Calculated properties

α-copper indium diselenide(110) surface, 4.2 Å film by PBE -> valence band maximum below the vacuum level 5.30 eV [expt.: CuInSe2 (I-42d): ionisation energy = 5.65 eV (single crystal, (011) face, photoelectron spectroscopy)]
corundum-type indium(III) sulfide, neutral vacant S site, 30-atom cell by HSE06@PBE (remark: doubtful) -> calculated largest E_g near the Fermi energy 1.328 eV, calculated HOMO-LUMO energy gap ΔE_HL 1.328 eV [expt.: undoped In2S3 (beta, tetragonal, I41/amd): band gap = 2.0 eV (single crystal, optical absorption)]
Zr2As3Se (space group No. 99), Cl on the Se site, 1 in 4 by PBEsol -> substitution energy 0.51 eV
Pb3SeTe2 (space group P-3m1), (10-10) surface, 15.8 Å film by PET-OMat-S (machine-learned potential) -> surface energy 0.28 J/m^2
PtNiSi2 (space group Pmn21), (100) surface, 5.2 Å film by PBEsol -> workfunction 4.77 eV
HfVSi(100) surface (space group No. 129), 5.4 Å film by LDA -> workfunction 4.36 eV
TaCuAl10 (space group No. 2), neutral vacant Al site (next to 10 Al, 1 Cu and 1 Ta), 36-atom cell by PBE -> density of states N(E) averaged over approximately E_F ± 0.4 eV 0.383 states/eV per atom
rutile VO2 (space group P42/mnm), (001) surface, 4.3 Å film by r2SCAN -> valence band maximum below the vacuum level 5.34 eV
TaMo2 (space group No. 69) by r2SCAN -> cell volume per atom 16.4 Å³ per atom
PtS2 (platinum(IV) sulfide) (space group No. 205), (110) surface plane, 10.3 Å film by PBEsol -> density of states N(E) averaged over approximately E_F ± 0.2 eV 0.572 states/eV per atom
NiFe, (001)-oriented film, about 9 Å thick ({10-10} on the underlying hexagonal axes), with Ru for the outermost Fe by PBEsol -> average distance from each atom to its closest neighbor 2.468 angstrom, out-of-plane distance between the outermost atoms 7.283 angstrom, distance from a substituted site to the nearest host atom in the film 2.481 angstrom
Tl2Te5 (space group No. 87) by PBE+D3(BJ) -> K_0 21 GPa